{"formula": "ordered Cd0.5Zn0.5O", "sg": "R3m, no. 160", "case": "under biaxial strain of -1% in the (0001) plane", "xc": "PBEsol0", "computed minimum direct energy gap [eV]": 1.915}
{"formula": "SrLuAl4Ge4", "sg": "P2/m, no. 10", "case": "under biaxial strain of +2.4% in the (001) plane", "xc": "GGA-PBE", "longest Al–neighbour distance in the first coordination sphere [Å]": 2.636, "strain perpendicular to the (001) plane [%]": -1.701}
{"formula": "SiS2", "sg": "Pa-3", "xc": "r²SCAN", "remark": "doubtful: it includes the strain energy of another functional's geometry", "energy relative to the I-42d phase [meV atom⁻¹]": 560.8}
{"formula": "SnMoSe4", "sg": "P3m1, no. 156", "xc": "r²SCAN+rVV10", "ΔHf [eV atom⁻¹]": -0.4}
{"formula": "Y2GeSiO7", "sg": "Pm", "case": "-1% biaxial strain in the (001) plane", "xc": "GGA-PBEsol", "computed minimum direct energy gap [eV]": 4.140}
{"formula": "cubic sodium tetrathioantimonate", "case": "ε_[111] = -1%, uniaxial", "xc": "HSE06@PBE", "computed minimum direct energy gap [eV]": 2.984}
{"formula": "ordered Sc0.5Al0.5N", "sg": "I41/amd, no. 141", "case": "under 9 GPa pressure", "xc": "GGA-PBE", "computed minimum direct energy gap [eV]": 1.010}
{"formula": "WO3", "sg": "Pm-3m", "observed": "WO3 (P21/c): smallest direct gap = 3.5 eV (direct optical gap, photoelectrochemical)", "xc": "GW (G0W0@PBE)", "computed minimum direct energy gap [eV]": 2.228}
{"formula": "4H-SiC", "sg": "P63mc", "case": "+1% biaxial strain in the (11-20) plane", "observed": "unstrained SiC (4H, P63mc): electron mass = 0.36 m_e (conductivity)", "xc": "r²SCAN", "conduction-band effective mass [m_e]": 0.34}
{"formula": "LiMg", "sg": "P-6m2, no. 187", "case": "under biaxial strain of +0.75% in the (10-10) plane", "xc": "GGA-PBEsol", "N(E) within ~0.2 eV of EF [states/eV per atom]": 0.481, "avg. Fermi velocity vF [10⁵ m/s]": 8.225, "total energy per atom referenced to zero strain [meV atom⁻¹]": 0.253, "average in-plane stress (σxx + σyy)/2 (tensile > 0) [GPa]": 0.257}
{"formula": "GeSi5C5Sn", "sg": "R3", "case": "+2% biaxial strain in the (0001) plane", "xc": "GGA-PBEsol", "remark": "doubtful", "harmonic average of the effective mass of holes over crystal directions [m_e]": 2.298}
{"formula": "YSc2InN4", "sg": "I-4m2, no. 119", "case": "under biaxial strain of +2% in the (001) plane, other dimensions fixed", "xc": "GGA-PBE", "mean distance to the closest neighbouring atom [Å]": 2.277, "shortest Y–neighbor distance in the first coordination shell [Å]": 2.389, "longest Y–neighbour distance in the first coordination sphere [Å]": 2.416}
{"formula": "TiSnS4", "sg": "I-4, no. 82", "xc": "PET-OMAD-S (machine-learned potential)", "ΔHf [eV atom⁻¹]": -0.7}
{"formula": "ordered AlAs0.5Sb0.5", "sg": "Cm, no. 8", "xc": "GGA-PBE", "harmonic average of the effective mass of holes over crystal directions [m_e]": 0.216}
{"formula": "alpha-tin(II) oxide", "sg": "P4/nmm, no. 129", "xc": "r²SCAN+D3(BJ)-ATM", "softest optical mode frequency at q = 0 (negative if unstable) [cm⁻¹]": 115.8}
{"formula": "ordered In0.6Al0.4P", "sg": "I-4m2, no. 119", "xc": "AM05", "harmonic average of the effective mass of holes over crystal directions [m_e]": 0.239}
{"formula": "HfGeSiN4", "sg": "Cm, no. 8", "case": "under biaxial strain of -1.2% in the (001) plane", "xc": "PET-OMAD-S+D3(BJ) (machine-learned potential)", "volume [Å³ per atom]": 10}
{"formula": "SnSi2Ge3", "sg": "Cc, no. 9", "case": "under biaxial strain of +1.5% in the (001) plane", "xc": "r²SCAN", "computed minimum direct energy gap [eV]": 0.396}
{"formula": "YCrO3", "sg": "Pnma", "case": "+2% biaxial strain in the (100) plane, other dimensions held", "xc": "r²SCAN", "remark": "not the ground state; doubtful", "conduction-band effective mass [m_e]": 1.54}
{"formula": "Tl2GeCl3I3", "sg": "R3m, no. 160", "case": "under biaxial strain of -1.5% in the (0001) plane", "xc": "optB88-vdW", "computed E_gap [eV]": 0.0}
{"formula": "FePtGe2", "sg": "P21, no. 4", "case": "under biaxial strain of +1.2% in the (001) plane", "xc": "r²SCAN", "total magnetic moment per atom [μ_B/atom]": 0.0}
{"formula": "GaFeO3", "sg": "R-3, no. 148", "observed": "GaFeO3 (Pna21): band gap = 2.3 eV (approximate value)", "xc": "GGA-PBEsol", "computed E_gap [eV]": 0.8}
{"formula": "GdRh3B", "sg": "Pm-3m, no. 221", "case": "ε_[001] = -2.4%, uniaxial", "observed": "unstrained GdRh3B (cubic perovskite, Pm-3m): saturation moment per atom = 1.374 μB (ceramic, 2 K, isothermal magnetisation)", "xc": "r²SCAN", "total magnetic moment per atom [μ_B/atom]": 1.3}
{"formula": "Lu3CuS3Te2", "sg": "P-62m, no. 189", "xc": "r²SCAN+D4", "computed minimum direct energy gap [eV]": 1.915}